First-principles data

We ran DFT (PBE) on a sheet of Bi2Te3 and found that its lattice constant a is 4.427 Å, its mean distance to the nearest neighbour is 3.123 Å and its height between the outermost atoms is 7.572 Å.

We ran revPBE on δ-WN (space group P-6m2) (remark: doubtful: it includes the strain energy of another functional's geometry) and found that its energy of formation is 0.08 eV/atom. When it is measured, the formation enthalpy is -24.5 kJ/mol (δ, WC-type, 298 K).

We ran PET-OMAD-S (machine-learned potential) on BC8 C and found that its volume is 5.5 Å³/atom. Measurements on C (Fd-3m) find a volume of 5.67 Å³/atom (283 K, diffraction).

When BiNbO4 (space group Cmmm) is calculated with vdW-DF-cx, the volume is 14.4 Å³/atom. In experiments on BiNbO4 (P-1), the volume is 13.55 Å³/atom (diffraction).

We ran optB88-vdW on ZrNb5N6 (space group R32) (remark: doubtful: the average over energy may be far from the value at the Fermi level itself, and can even change the other way) and found that its density of states within about 0.4 eV of the Fermi level is 0.287 states/eV per atom.

When HfO2 (space group C2/m) (-0.8% biaxial strain in the (100) plane) is calculated with GLLB-SC, the mean electron mass is 2.46 m_e.

When W2Ga3 (space group P4/m) is calculated with DFT (PBEsol), the density of states within about 0.2 eV of the Fermi level is 0.480 states/eV per atom.

We ran r2SCAN meta-GGA on Ti8CN3 (space group P2/m) and found that its volume is 12.5 Å³/atom.